Measurements on SiO2 (phase not stated) find a band gap of 9.2 eV. According to DD-PBE0, keatite (SiO2) (P43212) has a theoretical widest band gap in the vicinity of the Fermi level of 10.42 eV and a theoretical ε(lowest unoccupied) − ε(highest occupied) of 10.42 eV.
At the LDA level, a tellurium atom occupying a phosphorus lattice site (Te_P) in As₃Be₂PSn₂ (C2) (substituted fraction x = 1/6) shows a theoretical widest band gap in the vicinity of the Fermi level of 0.606 eV and a theoretical ε(lowest unoccupied) − ε(highest occupied) of 0.000 eV.
According to HSE06, N substituting for S in Cu2GeSSe2 (Cm) (1 in 6) has a theoretical widest band gap in the vicinity of the Fermi level of 1.133 eV and a theoretical ε(lowest unoccupied) − ε(highest occupied) of 0.000 eV.
At the DD-r2SCANH level, a neutral Ba vacancy (6-fold site) in Ba2GeO4 (P21/m) (28-atom cell) shows a theoretical widest band gap in the vicinity of the Fermi level of 6.674 eV and a theoretical ε(lowest unoccupied) − ε(highest occupied) of 6.674 eV.
At the PBE0 level, neutral antisite silicon on the titanium sublattice (Si_Ti) in titanium orthosilicate (F4̄3m) (24-site supercell) shows a theoretical widest band gap in the vicinity of the Fermi level of 6.164 eV and a theoretical ε(lowest unoccupied) − ε(highest occupied) of 6.164 eV.
At the mTASK level, neutral Rb on the K site in Ag₃KRb₂Sb₂ (R3̄m, no. 166) (32-atom cell) shows a theoretical widest band gap in the vicinity of the Fermi level of 2.282 eV and a theoretical ε(lowest unoccupied) − ε(highest occupied) of 2.282 eV.
In the lab, undoped LiInS2 (orthorhombic, Pna21) shows a band gap of 3.57 eV (direct). At the HSE06 level, a neutral vacancy on the indium sublattice (V_In) in lithium thioindate (Pna2₁) (32-site supercell) (remark: doubtful) shows a theoretical widest band gap in the vicinity of the Fermi level of 1.404 eV.
According to HSE06, a hydrogen atom occupying an oxygen lattice site (H_O) (4-fold site) in CrO₈RbS₂ (P3̄) (substituted fraction x = 1/24) has a theoretical widest band gap in the vicinity of the Fermi level of 3.555 eV, a theoretical ε(lowest unoccupied) − ε(highest occupied) of 0.000 eV, a total spin moment m_s of the cell of 10 Bohr magnetons and a highest spin moment of any atom of 3.160 Bohr magnetons.
At the r2SCAN+D3(BJ) level, Al₂Ga₃InN₆ (C222) shows a theoretical widest band gap in the vicinity of the Fermi level of 2.295 eV and a theoretical ε(lowest unoccupied) − ε(highest occupied) of 2.295 eV.
At the HSE06 level, MgS₂SeZn₂ (P3m1) shows a theoretical widest band gap in the vicinity of the Fermi level of 2.906 eV and a theoretical ε(lowest unoccupied) − ε(highest occupied) of 2.906 eV.
According to vdW-DF2, AsCa₂CdSb (Cmc2₁) has a theoretical widest band gap in the vicinity of the Fermi level of 0.532 eV and a theoretical ε(lowest unoccupied) − ε(highest occupied) of 0.532 eV.
According to HSE06, a lithium atom occupying a calcium lattice site (Li_Ca) (site 2 of 2) in As₂Ca₃P (P6̄2m) (substituted fraction x = 1/18) has a theoretical widest band gap in the vicinity of the Fermi level of 0.444 eV and a theoretical ε(lowest unoccupied) − ε(highest occupied) of 0.000 eV.
At the HSE06 level, CaAgRhH6 (F-43m) shows a theoretical widest band gap in the vicinity of the Fermi level of 3.348 eV and a theoretical ε(lowest unoccupied) − ε(highest occupied) of 3.348 eV.
According to HSE06, a neutral S vacancy (site 1 of 2) in Cu2CdSnS3Se (Cm) (32-atom cell) has a theoretical widest band gap in the vicinity of the Fermi level of 1.220 eV and a theoretical ε(lowest unoccupied) − ε(highest occupied) of 1.220 eV.
At the RS-DDH level, neutral antisite gallium on the indium sublattice (Ga_In) in AlGa₂In₂N₅ (I4̄m2) (50-site supercell) shows a theoretical widest band gap in the vicinity of the Fermi level of 2.099 eV and a theoretical ε(lowest unoccupied) − ε(highest occupied) of 2.099 eV.
At the DD-r2SCANH level, Cd₂MgS₃ (P3m1) shows a theoretical widest band gap in the vicinity of the Fermi level of 3.087 eV and a theoretical ε(lowest unoccupied) − ε(highest occupied) of 3.087 eV.
At the HSE06 level, a neutral vacancy on the selenium sublattice (V_Se) (next to 1 Hg and 3 Zn) in CdHgSe₄Zn₂ (P1) (32-site supercell) shows a theoretical widest band gap in the vicinity of the Fermi level of 1.631 eV and a theoretical ε(lowest unoccupied) − ε(highest occupied) of 1.631 eV.
At the M05-2X level, GeSbScTe₄ (Cm) shows a theoretical widest band gap in the vicinity of the Fermi level of 2.794 eV and a theoretical ε(lowest unoccupied) − ε(highest occupied) of 2.794 eV.
At the HSE06 level, BrCoTe (C2/m) shows a theoretical widest band gap in the vicinity of the Fermi level of 1.343 eV and a theoretical ε(lowest unoccupied) − ε(highest occupied) of 1.343 eV.
At the HSE06 level, MoS₂Te₂W (Pmm2) shows a theoretical widest band gap in the vicinity of the Fermi level of 1.093 eV and a theoretical ε(lowest unoccupied) − ε(highest occupied) of 1.093 eV.
As measured, PbSe0.5Te0.5 (alloy, Fm-3m) has a band gap of 0.3 eV (300 K, optical gap). At the HSE06 level, Pb₂SeTe (Pmmn) shows a theoretical widest band gap in the vicinity of the Fermi level of 0.422 eV and a theoretical ε(lowest unoccupied) − ε(highest occupied) of 0.422 eV.
According to HSE06, Co substituting for Ni in Rb2NiAs2 (C2/c) (1 in 6) has a theoretical widest band gap in the vicinity of the Fermi level of 1.276 eV, a theoretical ε(lowest unoccupied) − ε(highest occupied) of 1.276 eV, a total spin moment m_s of the cell of 1 Bohr magnetons and a highest spin moment of any atom of 1.343 Bohr magnetons.
At the HSE06 level, CdZn2Te3 (Cmc21) shows a theoretical widest band gap in the vicinity of the Fermi level of 1.977 eV and a theoretical ε(lowest unoccupied) − ε(highest occupied) of 1.977 eV.
According to HSE06, a neutral vacancy on the sulfur sublattice (V_S) in K₂PbSSe (P1̄) (30-site supercell) has a theoretical widest band gap in the vicinity of the Fermi level of 1.069 eV and a theoretical ε(lowest unoccupied) − ε(highest occupied) of 1.069 eV.
Experiment gives undoped Bi4Si3O12 (I-43d) an optical gap of 4.35 eV (single crystal, transmission cut-off wavelength). According to HSE06, Sc substituting for Bi in Bi4Si3O12 (I-43d) (1 in 8) has a theoretical widest band gap in the vicinity of the Fermi level of 5.289 eV and a theoretical ε(lowest unoccupied) − ε(highest occupied) of 5.289 eV.
At the RS-DDH level, a neutral vacancy on the oxygen sublattice (V_O) (next to 1 Co and 1 Ge) in melilite-type CoGe₂O₇Sr₂ (48-site supercell) shows a theoretical widest band gap in the vicinity of the Fermi level of 4.519 eV, a theoretical ε(lowest unoccupied) − ε(highest occupied) of 4.519 eV, a total spin moment m_s of the cell of 12 Bohr magnetons and a highest spin moment of any atom of 2.618 Bohr magnetons.
At the N12 level, a zirconium atom occupying a titanium lattice site (Zr_Ti) in F₉MnTi₂ (P3̄m1) (25% Zr substitution) (remark: doubtful: the moment doesn't fit the electron count, so bands are partly filled on this k-mesh) shows a theoretical widest band gap in the vicinity of the Fermi level of 1.180 eV and a theoretical ε(lowest unoccupied) − ε(highest occupied) of 0.000 eV.
According to HSE06, a sulfur atom occupying a selenium lattice site (S_Se) (3-fold site) in In₂Se₃Zr (P2₁/m) (substituted fraction x = 1/12) has a theoretical widest band gap in the vicinity of the Fermi level of 0.288 eV and a theoretical ε(lowest unoccupied) − ε(highest occupied) of 0.288 eV.
At the vdW-DF-C09 level, a phosphorus atom occupying a silicon lattice site (P_Si) (site 2 of 2) in AsAuSi (P1) (substituted fraction x = 1/12) shows a theoretical widest band gap in the vicinity of the Fermi level of 0.333 eV and a theoretical ε(lowest unoccupied) − ε(highest occupied) of 0.000 eV.
At the BEEF-vdW level, a gold atom occupying a magnesium lattice site (Au_Mg) in CdMg₂O₅Zn₂ (I4̄m2) (substituted fraction x = 1/10) shows a theoretical widest band gap in the vicinity of the Fermi level of 0.787 eV and a theoretical ε(lowest unoccupied) − ε(highest occupied) of 0.174 eV.
At the HLE16 level, a selenium atom occupying a sulfur lattice site (Se_S) (next to 3 Ba, 2 Ca and 1 Sr) in Ba₂CaS₄Sr (P2/m) (12.5% Se substitution) shows a theoretical widest band gap in the vicinity of the Fermi level of 3.441 eV and a theoretical ε(lowest unoccupied) − ε(highest occupied) of 3.441 eV.
According to HSE06, Sb substituting for P (site 4 of 4) in In2GaP3 (Pmm2) (1 in 12) has a theoretical widest band gap in the vicinity of the Fermi level of 1.182 eV and a theoretical ε(lowest unoccupied) − ε(highest occupied) of 1.182 eV.